DFT results

Within optB86b-vdW, strontium hydride fluoride (#131) is found to have an enthalpy of formation of -2.35 eV per atom.
Ti2ZnN (P63/mmc) was studied in PBEsol, where its intrinsic coherence length ξ_0 equals 835 nm, its twice the first moment of the Eliashberg function α²F(ω) equals 442 meV², its defect-free London length λ_L equals 64 nm and its logarithmically averaged phonon energy ħω_log equals 21.6 meV.
lanthanum fluoride selenide (#187) (temperature: 300) was studied in Boltzmann equation in PET-MAD, on a structure that the potential relaxed and DFT didn't, where its κ_C/(κ_P + κ_C) at 300 K (phonon BTE, ML potential) equals 1 %, its 4ph share of the total scattering rate of heat-carrying phonons at 300 K (phonon BTE with an ML potential) equals 13 % and its Λ at κ_cum/κ_L = 0.5 (MLP-based phonon BTE, 300 K) equals 23.6 nm.
Within PBEsol, AcGaO3 (Cm) is found to have a mean atomic volume of 15.3 Å3/atom.
RbHgAuSe₂ (#67) was studied in r²SCAN+rVV10, where its calculated minimum direct band gap equals 1.53 eV.
Within PBEsol, Ac3Pt (P-3m1) is found to have a net spin moment of 0.00 μB/atom.
calcium magnesium nitride (#164) was studied in r2SCAN, where its crystallographic density D_x equals 2.94 g/cm3.
Within r²SCAN+rVV10, cubic Laves phase LuAl₂ is found to have a crystallographic density D_x of 6.70 g/cm3, a decomposition energy (negative if stable) of -88 meV/atom, an E_coh of 4.57 eV per atom and a Fermi-level density of states of 0.56 per eV per atom. Experiment gives it a density of 6.552 g/cm³ (X-ray density).
AgBiSbAs5P8 (Pnma) was studied in LDA, where its net spin moment equals 0.00 μB/atom.
Zr3B5C (P-62m) was studied in r2SCAN, where its crystallographic density D_x equals 6.25 g/cm3, its decomposition energy (negative if stable) equals 158 meV/atom, its E_coh equals 7.02 eV per atom and its Fermi-level density of states equals 0.22 per eV per atom.
magnesium indium selenide (#166) was studied in r²SCAN+rVV10, where its calculated minimum direct band gap equals 0.85 eV.
BaPdBr6 (R-3) was studied in r2SCAN, where its mean atomic volume equals 32.5 Å3/atom.
Within PBEsol, NiAs-type AuSn is found to have a ρ_max/ρ_min over crystal directions of 1.40, an electrical resistivity due to phonon scattering at 300 K along the least resistive direction of 9.91 uOhm cm, a resistivity of a square wire of width 8 nm at 300 K of 23.9 uOhm cm, a Drude relaxation time at 300 K of 8.3 fs, an unscreened plasma energy ħω_p calculated with the PBEsol functional of 7.35 eV and a Ziman resistivity ρ_e-ph at T = 77 K of 2.48 uOhm cm.
Within r²SCAN+rVV10, silver(I) iodide (#187) (remark: without LO-TO splitting) is found to have a highest Γ-point phonon frequency of 63 cm-1. In the lab, AgI (P63mc) shows a highest zone-centre phonon of 112 cm⁻¹ (nanostructure, Raman scattering).
Within r2SCAN, K₄GeSi₂Te₆ (#5) is found to have a mean atomic volume of 35.0 Å3/atom.
Within r²SCAN+rVV10, averaged at 300 K, Sn₂SiS₄ (#13) is found to have a direction-averaged hole mass of 0.28 m_e.
Ti₂BeAlB (#38) was studied in r2SCAN, where its enthalpy of formation equals -0.57 eV per atom.
Within HSE06, Cs₂LuF₅ (#44) is found to have a calculated energy band gap of 8.36 eV.
Within r²SCAN with spin-orbit coupling, GaSeBr (P63mc) is found to have a r2SCAN spin splitting at the valence band maximum of 0.000 meV, a r2SCAN-calculated Rashba SOC parameter α of the VB edge of 0.00 eV Å, a r²SCAN spin-splitting energy ΔE at the CBM of 6 meV, a Rashba parameter at the conduction band minimum (r2SCAN) of 0.35 eV Å and a fraction of the CBM spin texture along a single axis (r2SCAN) of 50 %.
SrS₄O₁₃ (#15) was studied in r²SCAN+rVV10, where its calculated energy band gap equals 5.48 eV.
Within HSE06, thallium(I) chloride (#63) is found to have a calculated energy band gap of 3.02 eV. Experimentally, TlCl (Pm-3m) has a band gap of 3.22 eV (indirect).
CsCu₃ZnTe₃ (#160) was studied in r²SCAN+rVV10, where its mean atomic volume equals 30.1 Å3/atom.
Within HSE06, Cu₂MoSe₄ (#121) is found to have a calculated energy band gap of 1.53 eV.
VMnCo₃Sn (#156) was studied in r2SCAN, where its largest local moment equals 3.43 Bohr magnetons, its volume magnetization μ_0M equals 1.06 T, its abs((N_↑ − N_↓)/(N_↑ + N_↓)) at E_F equals 100 % and its energy change from FM to the most stable non-FM ordering equals 55 meV per magnetic atom.
Within r²SCAN+D3, sodamide (#70) is found to have a crystallographic density D_x of 1.53 g/cm3 and a decomposition energy (negative if stable) of -81 meV/atom. Experiment gives NaNH2 (Fddd) a density of 1.39 g/cm³ (298 K).
Ra2SiO4 (Pnma) was studied in r2SCAN, where its enthalpy of formation equals -3.16 eV per atom.
Within HSE06+D3, TlHS (#4) is found to have a calculated energy band gap of 1.93 eV.
NaMgSb (#62) was studied in r²SCAN+rVV10, where its net spin moment equals 0.00 μB/atom.
CaPb₂Br₆ (#149) was studied in rev-vdW-DF2, where its enthalpy of formation equals -1.29 eV per atom.
Within HSE06, KAsH2 (C2) is found to have a calculated minimum direct band gap of 2.95 eV.
Cs₂RbInF₆ (#225) was studied in HSE06, where its calculated energy band gap equals 7.55 eV.
LiSbO2 (C2/c) was studied in r²SCAN+rVV10 (remark: without LO-TO splitting), where its highest Γ-point phonon frequency equals 614 cm-1.